First-principles data

When YbFe4Ge2 (P42/mnm) is calculated with the Hubbard-I limit (on PBEsol, with multiplets scaled to measurement), the f ion's valence in the Hubbard-I limit is 3 and the energy to bring an electron from the filled bands into the f shell, in the Hubbard-I limit is 0.6 eV.

We ran the Hubbard-I limit (on PBEsol, with multiplets scaled to measurement) on CeNi5As3 (Cmcm) and found that its f ion's valence in the Hubbard-I limit is 3 and its energy to bring an electron from the filled bands into the f shell, in the Hubbard-I limit is 3.5 eV.